1. α-CF4 [C2/c], at 1 GPa: r2SCAN+D3(BJ) volume 11.5 Å3/atom; vs observed: CF4 (C2/c) at ambient pressure: volume = 13.32 Å³/atom (diffraction)
2. Cs2CrF5 [P4/mmm]: HSE06 volume 22.1 Å3/atom
3. Al3PAs2 [P3m1], +2% uniaxial strain parallel to [1-100]: PBEsol volume 22.3 Å3/atom
4. SrCa2Bi2 [P-3m1]: LDA volume 35.5 Å3/atom
5. La6Zn3Cd [Amm2]: PBEsol volume 27.4 Å3/atom
6. Sn3PbS3Se [Pmmm]: PET-OMat-S (machine-learned potential) volume 26.2 Å3/atom
7. fergusonite YNbO4 [C2/c]: r²SCAN volume 12.3 Å3/atom; vs observed: volume = 12.22 Å³/atom (diffraction)
8. Ta2W2MoN5 [P3m1]: PET-OMat-S (machine-learned potential) volume 10.6 Å3/atom
9. ZrNbIn [I4mm]: PET-OMat-S (machine-learned potential) volume 21.0 Å3/atom
10. Ga2AsTe [R-3m]: r²SCAN volume 21.7 Å3/atom
11. CdRh2Zn [Fm-3m]: PET-OMAD-S (machine-learned potential) volume 14.6 Å3/atom
12. Sr2Mo4SiGe3C2 [I4mm]: MACE-MPA-0 (machine-learned potential) volume 17.2 Å3/atom
13. VTa [Cmmm]: WC volume 15.5 Å3/atom
14. Mg3IrAu2 [P4/mmm]: PBEsol volume 16.3 Å3/atom
15. Mn2N [P63/mmc], P = 6 GPa: r²SCAN volume 8.4 Å3/atom
16. AlN [Fm-3m], under biaxial strain of -3.6% in the (001) plane: r²SCAN volume 7.9 Å3/atom; vs observed: unstrained AlN (P63mc): volume = 10.43 Å³/atom (diffraction)
17. Tl2Au4SbBi [Fmmm]: PBEsol volume 23.9 Å3/atom
18. FePt [P4/nmm]: SevenNet-0 (machine-learned potential) (remark: doubtful: it relaxed to a cell whose proportions differ from the given one's by over 8%) volume 13.7 Å3/atom; vs observed: FePt (P4/mmm): volume = 13.70 Å³/atom (diffraction)
19. CaLa2Zn3 [P4/mmm]: SevenNet-0 (machine-learned potential) volume 26.2 Å3/atom
20. V6PtSi [Pm-3]: r²SCAN volume 13.3 Å3/atom
21. Pd2AgAs [Fm-3m]: MACE-MPA-0 (machine-learned potential) volume 16.3 Å3/atom
22. L-Mg2NF: PBEsol volume 11.0 Å3/atom; vs observed: volume = 11.00 Å³/atom (diffraction)
23. BeHg3Te4 [I-42m]: LDA volume 29.7 Å3/atom
24. Zr2TaRu6Sn3 [Cmmm]: PBEsol volume 16.4 Å3/atom